When NiTi (Pm-3m) is measured, the formation enthalpy is -68 kJ/mol, or -0.35 eV/atom (B2). According to SevenNet-0 (machine-learned potential), NiTi austenite has an enthalpy of formation of -0.40 eV per atom. According to DFT (PBE), W2S3Se (P-3m1) (remark: doubtful: it includes the strain energy of another functional's geometry) has an enthalpy of formation of -0.80 eV per atom. At the DFT (PBE) level, NbV3Ni2B (Fd-3m) shows an enthalpy of formation of -0.13 eV per atom. At the optB88-vdW level, BaSr2Ru3O9 (P4/mmm) (remark: doubtful: it includes the strain energy of another functional's geometry) shows an enthalpy of formation of -2.13 eV per atom. At the rev-vdW-DF2 level, PbZnBiBr (P-6m2) shows an enthalpy of formation of -0.28 eV per atom. According to DFT-LDA, Sn2SiGe3 (P3m1) (remark: doubtful: it includes the strain energy of another functional's geometry) has an enthalpy of formation of 0.10 eV per atom. According to DFT-LDA, HfTa8AlC6 (P-6m2) (remark: doubtful: it includes the strain energy of another functional's geometry) has an enthalpy of formation of -0.65 eV per atom. According to vdW-DF-C09, BaReO3 (P63mc) has an enthalpy of formation of -2.27 eV per atom. At the PET-OMat-S (machine-learned potential) level, Sr2SmIn (Fm-3m) shows an enthalpy of formation of 0.02 eV per atom. At the DFT (PBE) level, ScYSi2O7 (C2) shows an enthalpy of formation of -3.15 eV per atom. At the PW91 level, ScTiN2 (Pmmn) (remark: doubtful: it includes the strain energy of another functional's geometry) shows an enthalpy of formation of -2.16 eV per atom. Measurements on Pt3Al (P4/mbm) find a formation enthalpy of -280 kJ/mol, or -0.7255 eV/atom (quoted from the de Boer 1988 and Pretorius 1991 compilations). According to PET-OMat-S (machine-learned potential), tetragonal Pt3Al (P4/mbm) has an enthalpy of formation of -0.70 eV per atom. Experimentally, GeS (Pnma) has a formation enthalpy of -17 kcal/mol (298 K). At the DFT (r2SCAN) level, germanium monosulfide (F-43m) (remark: doubtful: it includes the strain energy of another functional's geometry) shows an enthalpy of formation of 0.16 eV per atom. At the DFT (PBE) level, SnPbS2 (R-3m) (remark: doubtful: it includes the strain energy of another functional's geometry) shows an enthalpy of formation of -0.46 eV per atom. According to MACE-MPA-0 (machine-learned potential), Ga2Al2PN3 (Pmm2) has an enthalpy of formation of -0.71 eV per atom. According to r²SCAN+rVV10, HgMgSe2 (P3m1) (remark: doubtful: it includes the strain energy of another functional's geometry) has an enthalpy of formation of -0.82 eV per atom.